pyrochlore cadmium pyrotantalate, +1.5% equibiaxial strain in (001)
functional: CHGNet 0.3.0 (machine-learned potential)
V/N: 13.4 Å^3/atom
observed: unstrained Cd2Ta2O7 (Fd-3m): volume = 12.71 Å³/atom (diffraction)

tetragonal SnGeC14 in P-42m, no. 111
functional: PBE
bulk elastic modulus: 291 GPa

CdZnSi2O6 in R3, +1.5% uniaxial strain along [1-100]
functional: PBEsol
V/N: 9.8 Å^3/atom

rock-salt AgBr in Fm-3m, -1% biaxial strain in the (111) plane
functional: AM05
remark: without LO-TO splitting
highest optical phonon frequency at Γ: 89 1/cm
observed: unstrained AgBr (Fm-3m): highest zone-centre phonon = 85 cm⁻¹ (25 K, far-infrared reflection)

hexagonal NaLiSe2 in P-6m2, no. 187
functional: PBEsol
remark: doubtful: the gap is so narrow that the bands may be inverted
electron effective mass: 0.19 m_e

MnPS4 in C2/m
functional: rVV10
mean bond length between the Mn site and its 6 nearest neighbours: 2.490 Å

tetragonal TiTaO4 in I-4m2, no. 119
functional: MACE-MPA-0 (machine-learned potential)
V/N: 12.5 Å^3/atom

orthorhombic Al3SbAs2 in Imm2, no. 44
functional: revPBE
remark: doubtful
directional harmonic mean hole mass ⟨1/m_h*⟩⁻¹: 0.201 m_e

BaCr2Sb2S in P4/mmm
functional: PBEsol
V/N: 23.4 Å^3/atom

CuH in P63mc
functional: SevenNet-l3i5+D3(BJ) (machine-learned potential)
V/N: 7.6 Å^3/atom
observed: volume = 8.36 Å³/atom (diffraction)

double perovskite Ba2ZnMoO6, P = 8 GPa
functional: PBE
cell parameter a: 8.057 Å
D_calc: 6.755 g cm⁻³
mean nearest-neighbour (NN) spacing: 2.127 Å
shortest Mo–neighbor distance in the first coordination shell: 1.924 Å
maximum first-shell Mo–neighbour separation r_max: 1.924 Å
relative volume variation: -5.468 %
observed: Ba2ZnMoO6 (Fm-3m) at ambient pressure: a = 8.103 Å

Mo2SeTe3 in P3m1, +2% uniaxial strain along [0001], other dimensions held
functional: GW (G0W0@PBE)
theoretical lowest direct bandgap: 1.047 eV

orthorhombic Ag3CuAl8 in C222, no. 21, +1.6% equibiaxial strain in (001)
functional: r2SCAN
V/N: 16.9 Å^3/atom

TaMo3N4 in R-3m
functional: PET-OMat-S (machine-learned potential)
lowest Γ-point phonon frequency excluding acoustic modes (imaginary reported as negative): -32.93 1/cm

orthorhombic scandium tantalate (ScTaO4) in Cmmm, no. 65
functional: PBE
heat of formation: -3.16 eV atom⁻¹

tetragonal Li2HgI4 in I-4, no. 82
functional: PET-OMat-S+D3(BJ) (machine-learned potential)
remark: without LO-TO splitting
highest optical phonon frequency at Γ: 325 1/cm